When Bi<sub>2</sub>Te<sub>2</sub>Se in R-3m, No. 166 is calculated with HSEsol, the theoretical E<sub>gap</sub> is 0.3 eV. In experiments on it, the band gap is 0.3 eV (n-type).
When ordered Ge<sub>0.125</sub>Si<sub>0.875</sub> in Pm, No. 6 is calculated with GFN1-xTB (tight binding), the theoretical minimum direct band gap is 0.504 eV.
When ZrSiN<sub>2</sub>O in Cc, No. 9 is calculated with GGA-PBE (remark: without LO-TO splitting), the maximum zone-center phonon frequency (no LO-TO splitting) is 989 cm^-1.
We ran GGA-PBEsol on CdFeC<sub>2</sub>O<sub>6</sub> in R-3, No. 148 and found that its V/N is 10 Å³/atom.
We ran LDA on indium monosulfide (InS) in I4/mcm, No. 140 (uniaxially strained by -2.25% along [110]) and found that its ΔE vs. the undeformed cell is 1.538 meV/atom and its σ (uniaxial, tension positive) is -0.916 GPa.
We ran MACE-MPA-0+D3(BJ) (machine-learned potential) on YLuTa<sub>2</sub>O<sub>8</sub> (yttrium lutetium tantalum oxide) in P2, No. 3 ((010) biaxial strain, ε = +2.4%) and found that its ΔE vs. the undeformed cell is 13.00 meV/atom and its mean in-plane stress σ<sub>∥</sub> (positive = tensile) is 6.865 GPa.
When germanium diselenide (GeSe<sub>2</sub>) in Ibam, No. 72 (constrained to the SiSe<sub>2</sub> lattice) is calculated with r2SCAN+rVV10, the m<sub>h</sub>* (harmonic average over directions) is 1.404 m₀.
When ScBiO<sub>2</sub>Te in I4mm, No. 107 ((110) biaxial strain, ε = -2%) is calculated with PW91, the theoretical E<sub>gap</sub> is 0.8 eV.
We ran PBE+D3(BJ) on TeCrO6 in Pm (remark: doubtful) and found that its m<sub>h</sub>* (harmonic average over directions) is 6.223 m₀.
We ran r²SCAN on Ti3Nb2VN6 in Amm2 (+3% biaxial strain in the (001) plane) and found that its maximum first-shell bond length around vanadium is 2.161 Å and its ε<sub>⊥</sub> (normal to the (001) plane) is -1.600 %.
When the Ti-W-Al compound TiWAl<sub>4</sub> in Amm2, No. 38 (+2% strain along [001], no Poisson relaxation) is calculated with RPBE, the electronic density of states near the Fermi level (within about 0.2 eV) is 0.618 states/eV per atom.
We ran PET-OMat-S (machine-learned potential) on Ca<sub>2</sub>SbI in P3m1, No. 156 and found that its lowest zone-center optical phonon frequency (negative if imaginary) is 44.53 cm^-1.
We ran AM05 on an atomically thin sheet of germanium selenide (GeSe) (-1.5% in-plane biaxial strain) and found that its ΔE vs. the undeformed cell is 3.366 meV/atom and its average in-plane stress (tensile positive) is -0.944 N/m.
We ran MACE-MPA-0 (machine-learned potential) on HfTiV<sub>2</sub>O<sub>8</sub> (hafnium titanium vanadium oxide) in Cmm2, No. 35 (uniaxially strained by -2.4% along [100]) and found that its V/N is 11 Å³/atom.
When the Mn-Pd-Ga compound MnPdGa in P-62m, No. 189 is calculated with GGA-PBE, the magnetic moment is 1.3 Bohr magnetons per atom.
We ran HSE06@PBE on SrZnSeTe in R3m, No. 160 and found that its theoretical E<sub>gap</sub> is 1.8 eV.
When AuNaTe<sub>4</sub> (gold sodium telluride) in P2/c, No. 13 is calculated with GGA-PBE, the average electron effective mass is 0.35 m₀.
We ran LDA on MgCdTe2 in P3m1 (+4.5% shear strain between [1-100] and [0001]) and found that its average electron effective mass is 0.10 m₀.
We ran PBE0@PBE on Mg<sub>4</sub>Si<sub>3</sub>GeN<sub>8</sub> in P1, No. 1 and found that its theoretical E<sub>gap</sub> is 5.9 eV.
When Sr<sub>2</sub>BiTaO<sub>6</sub> (strontium bismuth tantalum oxide) in Pmm2, No. 25 (at 6 GPa) is calculated with r²SCAN (remark: doubtful), the m<sub>h</sub>* (harmonic average over directions) is 1.190 m₀.
We ran rSCAN on TaSbSe<sub>5</sub> in I4mm, No. 107 and found that its theoretical E<sub>gap</sub> is 0.0 eV.
When Ba2ZrTiO6 in P4/mmm (-0.8% biaxial strain in the (110) plane) is calculated with rigid-ion Morse (force field), the ΔE vs. the undeformed cell is 1.684 meV/atom and the mean in-plane stress σ<sub>∥</sub> (positive = tensile) is -2.494 GPa.
When HgCdSeTe in P3m1 is calculated with r²SCAN, the lowest zone-center optical phonon frequency (negative if imaginary) is 24.83 cm^-1.
When MnP-type FeP in Pnma (-3% biaxial strain in the (010) plane) is calculated with r2SCAN+rVV10, the maximum atom-resolved spin moment is 1.093 Bohr magnetons. In the lab, unstrained FeP (orthorhombic MnP-type, Pnma) shows an ordered moment of 0.4 μB (for Fe, neutron powder diffraction).